First-principles data

Calculations on Ga-site Al (Al_{Ga}) in wurtzite GaAs (1 in every 24 substituted) with DFT-PBEsol yield a lattice constant a of 3.988 Å, a lattice constant c of 6.575 Å, a mean distance from the doped site to its 4 nearest neighbours of 2.453 Å and a change in volume per atom of 0.079 %.
With DFT-PBE, we obtain for trigonal CoNi2Si6(11-20) (P-3m1, No. 164) (7.6 Å slab) a density of states within about 0.2 eV of the Fermi level of 0.285 states/eV per atom.
Calculations on cubic NiH(001) (Fm-3m, No. 225) (11.2 Å slab) with DFT-PBE yield a work function of 4.79 eV.
Calculations on the (001) surface of GaAlS3 (C2/m) (6.8 Å film) with DFT (r2SCAN) yield a mean distance to the nearest neighbour of 2.232 Å, a distance between the film's outermost nuclei of 5.569 Å and a shortest distance between two atoms of 2.206 Å.
Calculations on orthorhombic Si3C2Ge (Imm2, No. 44) with PET-OMAD-S (machine-learned potential) (remark: without LO-TO splitting) yield a highest zone-center phonon frequency of 753 cm⁻¹.
With DFT-PBE, we obtain for a 2D sheet of HfSeTe (+2.4% in-plane biaxial strain) a work function of 4.89 eV.
Calculations on a (001)-oriented film of TiCu2 (≈9-Å-thick layer, indices in the ordered crystal's lattice basis) with DFT-PBEsol yield a work function of 4.62 eV.
Calculations on orthorhombic ZrO2(100) (Pca2_1, No. 29) (7.9 Å slab) with HSE06@PBE yield an ionization potential of 8.54 eV.
Calculations on the (11-20) surface of HgZnSe2 (P3m1) (8.3 Å film) with PW91 yield an ionization potential of 5.67 eV.
Measurements on SiO2 (amorphous) find an ionisation energy of 9.4 eV. With PBE+D3, we obtain for tetragonal SiO2(110) (I-4, No. 82) (18.8 Å slab) an ionization potential of 8.13 eV.
Calculations on the (001) surface of B20 CoGe (P213) (9.2 Å film) with DFT-PBEsol yield a mean distance to the nearest neighbour of 2.342 Å, a distance between the film's outermost nuclei of 7.754 Å and a shortest distance between two atoms of 2.299 Å.
With PBE+D3(BJ), we obtain for cinnabar HgTe(10-10) (P3_121, No. 152) (6.5 Å slab) (remark: doubtful: it includes the strain energy of another functional's geometry) a surface energy of 0.48 J/m².
Calculations on tetragonal LuNi2B2C(100) (I4/mmm, No. 139) (3.5 Å slab) with DFT-PBE yield a density of states within about 0.2 eV of the Fermi level of 0.528 states/eV per atom.
Calculations on neutral antisite C on the Si sublattice (C_{Si}) in hexagonal MoSiC2 (P6_3mc, No. 186) (32-atom simulation cell) with DFT (r2SCAN) yield a density of states within about 0.4 eV of the Fermi level of 0.491 states/eV per atom.
Calculations on neutral antisite Mn on the Co sublattice (Mn_{Co}) in orthorhombic MnCoF4 (Cmm2, No. 35) (24-atom simulation cell) with DFT-PBE yield a mean outward shift of the defect site's first shell of neighbours of 0.048 Å and a largest shift of a host atom of 0.051 Å.
As measured, bulk MnO (Fm-3m) has a band gap of 3.9 eV. With DFT-PBE, we obtain for rock-salt MnO(110) (Fm-3m, No. 225) (7.9 Å slab) (remark: not the ground state) a calculated band gap of 0.00 eV.
With DFT-PBEsol, we obtain for a neutral vacant N site (Va_{N}) (next to 4 Si) in cubic GeSi5N8 (F-43m, No. 216) (28-atom simulation cell) (remark: doubtful) a net spin moment of the cell of 0.332 μB and a largest spin moment on one atom of 0.063 μB.
With PBE0@PBE, we obtain for triclinic Al5InGa2P6As2 (P1, No. 1) a calculated band gap of 2.89 eV.
Calculations on hexagonal Mn3Ir (P6_3/mmc, No. 194) with DFT-PBE yield a density of states within about 0.2 eV of the Fermi level of 1.075 states/eV per atom.
With DFT-PBE, we obtain for a (110)-oriented film of Mg2Pb (thickness: approx. 10 Å) (remark: doubtful) a density of states within about 0.2 eV of the Fermi level of 0.036 states/eV per atom.
With DFT-PBE, we obtain for orthorhombic TiCoSi (Pnma, No. 62) a volume of 13.0 Å³ per atom.
Calculations on FeB-type LaSi(010) (10.0 Å slab) with DFT-PBE yield a surface energy of 0.86 J/m².
With PBE+D3(BJ), we obtain for a sheet of Cd2SbPS6 (Cm) (2 layers) a cleavage energy of 0.33 J/m².
In the lab, Ga0.75Al0.25As (alloy, F-43m) shows a band gap of 1.81 eV (film, 300 K, direct, reflectivity). Calculations on orthorhombic Ga3AlAs4 (Pmm2, No. 25) with DFT-PBE yield a calculated widest gap near the Fermi level of 0.707 eV and a calculated gap between filled and empty levels of 0.707 eV.
With DFT-PBEsol, we obtain for C-site N (N_{C}) in tetragonal Si2CGe (P-4m2, No. 115) (1 in every 8 substituted) a density of states within about 0.4 eV of the Fermi level of 0.193 states/eV per atom.
Calculations on C-site B (B_{C}) in rhombohedral Hf2CN (R-3m, No. 166) (1 in every 7 substituted) with DFT-PBEsol yield a density of states within about 0.4 eV of the Fermi level of 0.222 states/eV per atom.
With optB88-vdW, we obtain for hexagonal TaNbS4 (P-6m2, No. 187) (remark: doubtful) a density of states within about 0.4 eV of the Fermi level of 0.668 states/eV per atom.
When Pd3Tl (I4/mmm) is measured, a = 4.107, c = 15.303 Å (X-ray and neutron powder diffraction). With DFT (r2SCAN), we obtain for D023 Pd3Tl a lattice constant a of 4.140 Å and a lattice constant c of 15.43 Å.
With DFT-PBE, we obtain for rhombohedral In4Al3GaAs4Sb4 (R3m, No. 160) a volume of 29.8 Å³ per atom.
Calculations on Sb substituting for S in Cd4S3Se (P-43m) (1 in 12) with PBE+D3 yield a net spin moment of the cell of 0.960 μB and a largest spin moment on one atom of 0.412 μB.
Calculations on a 2D sheet of monoclinic HfZrSe4 (C2/m, No. 12) (number of layers: 2) with HSE06@PBE yield an electron affinity of 4.71 eV.
In the lab, undoped CoSbS (pararammelsbergite type, Pbca) shows a band gap of 0.5 eV (thermal gap, from data above 600 K, resistivity vs temperature). Calculations on neutral antisite S on the Sb sublattice (S_{Sb}) in cubic CoSbS (P2_13, No. 198) (24-atom simulation cell) with DFT-PBE yield a calculated widest gap near the Fermi level of 0.306 eV and a calculated gap between filled and empty levels of 0.000 eV.